* U2Pt2In (No. 127), without spin polarization: r²SCAN incompressibility 147 GPa
* CsNaO (No. 166): r2SCAN+rVV10 incompressibility 21 GPa
* Bi2C40(CO3)3 (No. 146): r2SCAN+rVV10 incompressibility 123 GPa
* brucite Mg(OH)2: r2SCAN+rVV10 incompressibility 61 GPa [lab value: bulk modulus 39.6 GPa (brucite (CdI2-type, trigonal), 300 K, synchrotron powder X-ray diffraction under pressure)]